compound	space group	system	experiment	functional	remark	result
Pb₂HfNbO₆	I4mm	-	-	PBEsol	-	volume 14 Å³ per atom
marcasite-type CoAs₂	-	-	CoAs2 (P21/c): volume 15.42 Å³/atom (diffraction)	PBEsol	-	volume 15 Å³ per atom
Pt2LaZn	P4/mmm	-	-	PET-OMat-S (machine-learned potential)	-	shear modulus (Hill average) 23.05 GPa; Young's modulus (Hill average) 64.40 GPa; elastic constant C11 109.2 GPa; elastic constant C12 93.51 GPa; elastic constant C13 88.96 GPa; elastic constant C33 207.6 GPa
Zn₃Ge₃Sb₄F₄	Imm2	-	-	PBE	-	density 5.330 g/cm³; mean distance to the nearest neighbour 2.290 Å; lattice constant a 6.900 Å; lattice constant b 8.267 Å; lattice constant c 10.68 Å; mean distance from the Sb site to its 4 nearest neighbours 2.852 Å
In₂AlGaS₆	P1	-	-	PBEsol	-	volume 24 Å³ per atom
MnCo₃	P4/mmm	+2% (001) biaxial strain	-	PBEsol	doubtful	density of states within about 0.2 eV of the Fermi level 1.149 states/eV per atom
Hg₂BiBr	R3̄m	at a pressure of 2 GPa	-	r²SCAN	-	density of states within about 0.2 eV of the Fermi level 0.411 states/eV per atom; mean Fermi velocity 6.548 10⁵ m/s
PbMgS2	R3m	-	-	rev-vdW-DF2	-	density 4.360 g/cm³; mean distance to the nearest neighbour 2.549 Å; lattice constant a 4.088 Å; lattice constant c 23.34 Å; mean distance from the Mg site to its 4 nearest neighbours 2.473 Å
GaTaSe4	Cmmm	on the lattice of CrTaSe4	-	PBE	-	mean distance to the nearest neighbour 2.510 Å; mean distance from the Ga site to its 6 nearest neighbours 2.530 Å
Cr3Ru3P2	Pm	+2% biaxial strain in the (010) plane	-	PBEsol	-	longest distance from Cr to its first shell of neighbours 2.936 Å; strain normal to the (010) plane -2.050 %
InAlN₂	R3̄m	-	Al0.5In0.5N (alloy, wurtzite, P63mc): optical gap 2.56 eV (film, sputtered on sapphire, degenerate n-type 10^20-10^21 cm-3, Burstein-Moss shifted)	HSE06	-	calculated smallest direct gap 3.272 eV
Mg₂CdZnTe₄	P3m1	-	-	PET-OMAD-S+D3(BJ) (machine-learned potential)	without LO-TO splitting	highest zone-center phonon frequency 286 cm⁻¹
K2CuAs	Cmcm	at 1.5 GPa	-	PBE	-	lattice constant a 9.926 Å; lattice constant b 7.526 Å; lattice constant c 5.795 Å; density 3.324 g/cm³; mean distance to the nearest neighbour 2.851 Å; shortest distance from Cu to its first shell of neighbours 2.345 Å
MnSnTa2O8	C2/m	+0.8% biaxial strain in the (100) plane	-	PBE	-	largest spin moment on one atom 4.829 μB; energy relative to the unstrained cell 0.578 meV/atom; mean in-plane stress, positive in tension 0.762 GPa
GaB5N4P2	Amm2	-	-	PBE+D3(BJ)	-	longest distance from P to its first shell of neighbours 1.796 Å
GeSi₇C₈	R3m	-	-	SevenNet-0 (machine-learned potential)	-	volume 11 Å³ per atom